formula  space group  case  functional  result  measured
MgGe3P2  No. 119  -  DFT (r2SCAN)  magnetic moment 0.00 μB per atom  -
TaWNi2B2  No. 11  -  r2SCAN, with independent particles  film's extinction coefficient k at 365 nm 2.73; film's refractive index n at 365 nm 3.09  -
CeMo2O8 (cerium(IV) molybdate)  No. 164  -  a photodiode's simulation (drift-diffusion, with HSE06's gap and AMSET on r2SCAN's bands)  photodiode bandwidth 1.33 GHz; bandwidth-efficiency product 1.33 GHz; saturation current density 120.5 A/cm²; quantum efficiency at 266 nm 100 %  -
α-PtO2  P-3m1  -  hybrid DFT (HSE06)  calculated band gap 2.91 eV  PtO2 (P-3m1): band gap = 1.3 eV (film, optical)
Hf2ZnGe2As2(001) surface  No. 115  -  DFT (r2SCAN)  surface energy 1.01 J/m²  -
MgBeS2  No. 29  -  DFT (r2SCAN)  formation energy -1.39 eV per atom  -
BaLaSbSe  No. 160  -  hybrid DFT (HSE06)  calculated least direct gap 1.17 eV; density 5.51 g/cm³; energy above competing phases 85 meV/atom  -
Cu2ZnPdO4  No. 65  -  r2SCAN+U  magnetic moment 0.00 μB per atom  -
MgZrNi4  No. 216  -  DFT (r2SCAN)  bulk modulus 167 GPa  -
ScRh(BO3)2  No. 148  temperature: 300, mass of: Rh, mass: 52.0  Boltzmann equation in r2SCAN, with Rh's mass set to 52  share of the lattice thermal conductivity that is tunnelling between modes at 300 K by the Boltzmann equation in r2SCAN, with one element's mass changed 1.06 %; share of the heat-carrying phonons' scattering that is by four-phonon collisions at 300 K by the Boltzmann equation in r2SCAN, with one element's mass changed 3.2 %; free path beyond which half of the heat is carried at 300 K by the Boltzmann equation in r2SCAN, with one element's mass changed 61.2 nm; lattice thermal conductivity along a at 300 K by the Boltzmann equation in r2SCAN, with one element's mass changed 30.53 W/(m K); lattice thermal conductivity along b at 300 K by the Boltzmann equation in r2SCAN, with one element's mass changed 30.53 W/(m K); lattice thermal conductivity along c at 300 K by the Boltzmann equation in r2SCAN, with one element's mass changed 23.17 W/(m K)  -
Ca3Y2Te2SeS2  R3m  -  DFT (r2SCAN)  formation energy -2.09 eV per atom  -
Sc6C2O2N  No. 164  spin-orbit: if heavy  DFT (r2SCAN)  phonon-limited resistivity at 300 K along the best direction in r2SCAN, with any correction for spin-orbit coupling 20.39 μΩ cm; ratio of the highest to the lowest resistivity by direction in r2SCAN, with any correction for spin-orbit coupling 8.28; phonon-limited resistivity at 77 K by Ziman's formula in r2SCAN, with any correction for spin-orbit coupling 1.22 μΩ cm; rise of the phonon-limited resistivity with temperature at 300 K in r2SCAN, with any correction for spin-orbit coupling 0.483 % per K; Drude lifetime of the electrons at 300 K in r2SCAN, with any correction for spin-orbit coupling 19.3 fs; plasma energy in r2SCAN 2.97 eV  -